crystal & symmetry & case & method & remark & result & experiment \\
\hline
Pd$_{2}$GeSi & Pmn2$_{1}$ & - & LDA & - & electronic density of states near the Fermi level (within about 0.2 eV) 0.260 states/eV per atom & - \\
sodium iron niobium oxide (NaFeNb$_{2}$O$_{6}$) & P4/mmm & under 10 GPa pressure & PBEsol & - & electronic density of states near the Fermi level (within about 0.2 eV) 0.647 states/eV per atom; spin polarization around the Fermi energy -76.86 %; maximum local spin moment 3.405 Bohr magnetons & - \\
tantalum tungsten nitride (TaWN$_{2}$) & Pmm2 & - & PBEsol & - & electronic density of states near the Fermi level (within about 0.2 eV) 0.388 states/eV per atom & - \\
Mo2AsP & P-6m2 & - & r2SCAN & - & electronic density of states near the Fermi level (within about 0.2 eV) 0.413 states/eV per atom; mean Fermi velocity ⟨v$_{F}$⟩ 5.874 10⁵ m/s & - \\
AuTlAsCl & P3m1 & at 2 GPa & r2SCAN & - & electronic density of states near the Fermi level (within about 0.2 eV) 0.609 states/eV per atom & - \\
titanium molybdenum nitride (TiMoN$_{2}$) & P6$_{3}$/mmc & under biaxial strain of +2% in the (0001) plane & PBEsol & - & electronic density of states near the Fermi level (within about 0.2 eV) 0.625 states/eV per atom; E(ε) − E(0) 15.44 meV per atom; avg. in-plane stress (+ = tension) 12.55 GPa & - \\
η-Sn$_{4}$Au & Ccce & - & WC & - & electronic density of states near the Fermi level (within about 0.2 eV) 0.427 states/eV per atom & - \\
Ti3Mo4 & C2/m & - & PBEsol & - & electronic density of states near the Fermi level (within about 0.2 eV) 1.124 states/eV per atom & - \\
SnGe$_{6}$C & P3m1 & uniaxial strain ε = +2% along [0001] & GFN1-xTB (tight binding) & - & electronic density of states near the Fermi level (within about 0.2 eV) 0.159 states/eV per atom; E(ε) − E(0) 2.656 meV per atom; applied uniaxial stress (σ > 0 for tension) 2.053 GPa & - \\
PtTe2 & P-3m1 & -1% biaxial strain in the (10-10) plane & PBEsol & - & electronic density of states near the Fermi level (within about 0.2 eV) 0.392 states/eV per atom; mean Fermi velocity ⟨v$_{F}$⟩ 5.667 10⁵ m/s; E(ε) − E(0) 1.755 meV per atom; avg. in-plane stress (+ = tension) -1.175 GPa & - \\
Ni-Cu-Al compound NiCu$_{2}$Al$_{2}$ & R3m & - & PBEsol & - & electronic density of states near the Fermi level (within about 0.2 eV) 0.476 states/eV per atom; Drude ħω_p (rms average over x, y and z) 5.606 eV; ab-plane unscreened plasma frequency 5.715 eV; c-axis Drude plasma frequency 5.381 eV; ρ$_{0λ}$ averaged over transport directions 9.449 10⁻¹⁶ Ω m²; product of resistivity and electron mean free path in the ab plane 8.302 10⁻¹⁶ Ω m² & - \\
Pb$_{2}$TeS & Fmmm & - & LDA & - & electronic density of states near the Fermi level (within about 0.2 eV) 0.343 states/eV per atom & - \\
hafnium platinum silicide (HfPtSi$_{2}$) & Pmc2$_{1}$ & under biaxial strain of -3.6% in the (010) plane & PBE & - & electronic density of states near the Fermi level (within about 0.2 eV) 0.443 states/eV per atom; E(ε) − E(0) 24.25 meV per atom; avg. in-plane stress (+ = tension) -6.931 GPa & - \\
In2Te3 & R-3m & - & PBE+D3 & - & electronic density of states near the Fermi level (within about 0.2 eV) 0.273 states/eV per atom & - \\
SiSn & R3m & - & PBEsol & doubtful & electronic density of states near the Fermi level (within about 0.2 eV) 0.108 states/eV per atom & - \\
rubidium copper scandium nitride (RbCuScN$_{2}$) & P-4m2 & uniaxial strain ε = +2% along [100] & PBE & - & electronic density of states near the Fermi level (within about 0.2 eV) 0.521 states/eV per atom; spin polarization around the Fermi energy 16.17 %; maximum local spin moment 0.196 Bohr magnetons; E(ε) − E(0) 0.624 meV per atom; applied uniaxial stress (σ > 0 for tension) 0.814 GPa & - \\
Ti2HfMoSi4 & Pmm2 & at 4 GPa & PBE & doubtful & electronic density of states near the Fermi level (within about 0.2 eV) 0.604 states/eV per atom & - \\
Ti-Ru-Al compound TiRu$_{3}$Al$_{6}$ & Amm2 & under 10 GPa pressure & rev-vdW-DF2 & - & electronic density of states near the Fermi level (within about 0.2 eV) 0.395 states/eV per atom & - \\
LaMnZn2 & P4/mmm & -2% uniaxial strain along [100] & PBE & - & electronic density of states near the Fermi level (within about 0.2 eV) 0.770 states/eV per atom; spin polarization around the Fermi energy -9.01 %; maximum local spin moment 3.336 Bohr magnetons & - \\
cobalt palladium silicide (CoPdSi) & F-43m & - & PBE & - & electronic density of states near the Fermi level (within about 0.2 eV) 0.620 states/eV per atom; mean Fermi velocity ⟨v$_{F}$⟩ 4.302 10⁵ m/s; Voigt–Reuss–Hill shear modulus 58.95 GPa; isotropic Young's modulus in the Voigt–Reuss–Hill (VRH) scheme 158.8 GPa; C$_{11}$ 295.5 GPa; C$_{12}$ 112.0 GPa & - \\
barium strontium niobium oxide (BaSrNb$_{2}$O$_{6}$) & P4/mmm & - & WC & - & electronic density of states near the Fermi level (within about 0.2 eV) 0.257 states/eV per atom & - \\
Mo2CB & R-3m & - & LDA & - & electronic density of states near the Fermi level (within about 0.2 eV) 0.350 states/eV per atom; mean Fermi velocity ⟨v$_{F}$⟩ 4.212 10⁵ m/s & - \\
NiAs-type CrSb & P63/mmc & +1.2% biaxial strain in the (10-10) plane & PBEsol & - & electronic density of states near the Fermi level (within about 0.2 eV) 0.577 states/eV per atom; mean Fermi velocity ⟨v$_{F}$⟩ 4.603 10⁵ m/s; spin polarization around the Fermi energy 23.29 %; maximum local spin moment 2.685 Bohr magnetons; E(ε) − E(0) 2.338 meV per atom; avg. in-plane stress (+ = tension) 1.594 GPa & unstrained CrSb (P63/mmc): ordered moment = 2.5 μB (for Cr, 5 K, neutron powder diffraction) \\
hafnium vanadium oxide (HfVO$_{4}$) & P-4m2 & - & r2SCAN & - & electronic density of states near the Fermi level (within about 0.2 eV) 0.201 states/eV per atom; spin polarization around the Fermi energy 100 %; maximum local spin moment 0.884 Bohr magnetons & - \\
platinum silicide & P2$_{1}$3 & - & PW91 & - & electronic density of states near the Fermi level (within about 0.2 eV) 0.240 states/eV per atom & - \\
In-Al compound InAl$_{6}$ & C2/m & - & PBE & doubtful: the k-mesh, or the interpolation on it, may be too coarse & electronic density of states near the Fermi level (within about 0.2 eV) 0.396 states/eV per atom & - \\
Ni$_{4}$GeSi$_{3}$ & R3 & under biaxial strain of -0.75% in the (10-10) plane & PBE & - & electronic density of states near the Fermi level (within about 0.2 eV) 0.354 states/eV per atom; E(ε) − E(0) 0.980 meV per atom; avg. in-plane stress (+ = tension) -1.679 GPa & - \\
chromium aluminum nitride (Cr$_{3}$AlN) & Pm-3m & at the lattice parameters of Cr$_{3}$GaN & LDA & - & electronic density of states near the Fermi level (within about 0.2 eV) 1.031 states/eV per atom; Voigt–Reuss–Hill shear modulus 126.2 GPa; isotropic Young's modulus in the Voigt–Reuss–Hill (VRH) scheme 329.4 GPa; C$_{11}$ 547.3 GPa; C$_{12}$ 147.6 GPa; C$_{44}$ 92.03 GPa & - \\
SbAsP$_{2}$Cl$_{2}$ & P-6m2 & - & PBE & - & electronic density of states near the Fermi level (within about 0.2 eV) 0.545 states/eV per atom & - \\
SnZrSe$_{2}$Te$_{2}$ & - & 2D sheet & PBEsol & doubtful & electronic density of states near the Fermi level (within about 0.2 eV) 0.252 states/eV per atom & - \\
tantalum niobium sulfide (TaNbS$_{4}$) & P-6m2 & under biaxial strain of +2.4% in the (0001) plane & LDA & - & electronic density of states near the Fermi level (within about 0.2 eV) 0.936 states/eV per atom & - \\
TiSeTe & P-6m2 & - & LDA & - & electronic density of states near the Fermi level (within about 0.2 eV) 0.623 states/eV per atom & - \\